DFT-r2SCAN gives neutral antisite manganese on the zirconium sublattice (Mn(Zr)) in ZrV2MnO6 (space group R3, #146) (supercell of 40 atoms) a computed width of the largest electronic gap close to E_F of 0.305 eV and a computed HOMO-LUMO gap of 0.305 eV.
DD-RSH-CAM predicts that a neutral vacant chlorine site (VCl) (site 2 of 2) in Tl2YRbCl6 (space group R3, #146) (supercell of 30 atoms) has a computed width of the largest electronic gap close to E_F of 4.101 eV, a computed HOMO-LUMO gap of 1.784 eV, a total spin magnetic moment of the cell of 1 μ_B and a highest spin moment of any atom of 0.214 μ_B.
DFT-PBEsol gives the AlPt2Mn(110) surface (space group P4/mmm, #123) (slab thickness = 12.1 Å) (remark: not the ground state) an electronic density of states near the Fermi level (within about 0.2 eV) of 0.445 states/eV per atom, a spin polarisation in the vicinity of the Fermi level of -19.40 % and a highest spin moment of any atom of 4.201 μ_B.
DFT-PBEsol gives PbSrSe2 (space group R-3m, #166) a volume of 29 Å³ per atom.
DFT-PBEsol gives the IrRu5(10-10) surface (space group P-62m, #189) (slab thickness = 12.1 Å) a work function of 4.5 eV.
rVV10 gives a neutral vacant selenium site (VSe) (site 2 of 3) in MoW3S2Se6 (space group P-6m2, #187) (36-atom supercell, referenced to the pure elements) a defect formation enthalpy ΔH_f of 2.8 eV.
r2SCAN+SOC predicts that a neutral Y interstitial in Y6SbTe3S2 (space group C2/m) (36-atom cell, from the pure elements) (remark: doubtful: it includes the strain energy of another functional's geometry) has a defect formation enthalpy ΔH_f of 4.2 eV.
DFT-r2SCAN predicts that the (010) surface of Ca2CdSb2 (space group Pnma) (9.2 Å film) has a valence band maximum below the vacuum level of 4.2 eV.
As measured, Sn2Nb (Fddd) has a volume of 22.12 Å³/atom (diffraction). DFT-PBEsol gives Sn2Nb (space group I4/mcm, #140) a volume of 22 Å³ per atom.
DFT-r2SCAN predicts that the Nb3Ta2Zr(110) surface (space group P4/mmm, #123) (slab thickness = 7.0 Å) has a computed energy gap of 0.0 eV.
HISS+SOC predicts that the CdMgSTe(11-20) surface (space group R3m, #160) (slab thickness = 8.6 Å) has a computed energy gap of 2.7 eV.
DFT-PBEsol gives a cobalt-on-nickel substitution (CoNi) (site 1 of 2) in Al2Ni3 (space group Fdd2, #43) (substitution level 1/18) a substitutional energy of 0.6 eV.
r2SCAN+rVV10 predicts that In substituting for Ge (site 2 of 2) in Sn2Ge4Te7 (space group R-3m) (1 in 16) has a substitutional energy of -0.8 eV.
DFT-r2SCAN predicts that a neutral Sb vacancy (site 2 of 2) in Ga6P3AsSb2 (space group P3m1) (36-atom cell) (remark: doubtful) has a highest spin moment of any atom of 0.040 μ_B.
DFT-HSE06 predicts that Co substituting for Cu in MgPtCuIn (space group F-43m) (1 in 8) has an electronic density of states near the Fermi level (within about 0.4 eV) of 0.272 states/eV per atom, a spin polarisation in the vicinity of the Fermi level of -1.64 %, a total spin magnetic moment of the cell of 1.841 μ_B and a highest spin moment of any atom of 1.927 μ_B.
rSCAN gives chalcopyrite AlAgTe2 (remark: doubtful: it includes the strain energy of another functional's geometry) a formation energy from the elements of -0.4 eV per atom.